Simulation summary

BaFeCu$_{9}$As$_{4}$ (C2/m, #12) | GGA-PBE | lattice constant a 23.83 Å | lattice constant b 4.013 Å | lattice constant c 9.976 Å | β of the conventional cell 94.10 °
Cs$_{2}$Ni$_{3}$P$_{2}$I$_{2}$ (Fmm2, #42) | GGA-PBEsol | lattice constant a 6.302 Å | lattice constant b 14.94 Å | lattice constant c 10.87 Å | density 4.917 g/cm³ | mean distance to the nearest neighbour 2.589 Å | shortest distance from Cs to its first shell of neighbours 3.610 Å
ScAg4 (I4/m), at 8 GPa | GGA-PBEsol | lattice constant a 6.391 Å | lattice constant c 3.957 Å | density 9.790 g/cm³ | mean distance to the nearest neighbour 2.825 Å | shortest distance from Sc to its first shell of neighbours 2.831 Å | longest distance from Sc to its first shell of neighbours 2.858 Å; vs expt.: ScAg4 (MoNi4 type (D1a), I4/m) at ambient pressure: a = 6.574, c = 4.069 Å (powder)
scheelite zirconium germanate, ε_[001] = +0.75%, uniaxial | GGA-PBEsol | lattice constant a 4.860 Å | lattice constant c 10.61 Å | density 6.036 g/cm³ | mean distance to the nearest neighbour 1.840 Å | shortest distance from O to its first shell of neighbours 1.781 Å | longest distance from O to its first shell of neighbours 1.781 Å; vs expt.: unstrained ZrGeO4 (I41/a): a = 4.866, c = 10.55 Å (X-ray diffraction)
chalcopyrite silver gallium sulfide, -2% isotropic strain within the (001) plane | GGA-PBE | lattice constant a 5.656 Å | lattice constant c 10.91 Å | density 4.600 g/cm³ | mean distance to the nearest neighbour 2.369 Å | shortest distance from Ag to its first shell of neighbours 2.540 Å | longest distance from Ag to its first shell of neighbours 2.540 Å; vs expt.: unstrained AgGaS2 (I-42d): a = 5.755 Å, density 4.7 g/cm³
Mo (Im-3m), at 10 GPa | GGA-PBE | lattice constant a 3.122 Å | density 10.48 g/cm³ | mean distance to the nearest neighbour 2.703 Å | shortest distance from Mo to its first shell of neighbours 2.703 Å | longest distance from Mo to its first shell of neighbours 2.703 Å | change in volume -3.529 %; vs expt.: Mo (bcc, Im-3m) at ambient pressure: a = 3.15 Å (298 K); Mo (cubic, Im-3m) at ambient pressure: density 10.2 g/cm³
monoclinic zirconia (P2$_{1}$/c, #14), ε_[010] = -1%, uniaxial | GGA-PBEsol | lattice constant a 5.155 Å | lattice constant b 5.163 Å | lattice constant c 5.327 Å | density 5.859 g/cm³ | mean distance to the nearest neighbour 2.077 Å | shortest distance from O to its first shell of neighbours 2.043 Å; vs expt.: ZrO2 (monoclinic (baddeleyite), P21/c): a = 5.145, b = 5.208 Å (on the paper's own axes); unstrained ZrO2 (α, monoclinic, P21/c): density 5.68 g/cm³ (293 K)
MoSe$_{2}$ (molybdenum diselenide), two-dimensional (2D) nanosheet | GGA-PBEsol | lattice constant a 3.268 Å | mean distance to the nearest neighbour 2.516 Å | height between the outermost atoms 3.327 Å